| Compound | Space group | Functional | Atomic volume [Å³ per atom] | experimental value |
|---|---|---|---|---|
| Mg4Rh3PtAl | No. 107 | r²SCAN | 15 | - |
| D022 NbPd3 | No. 139 | r²SCAN | 15 | volume = 14.90 Å³/atom (diffraction) |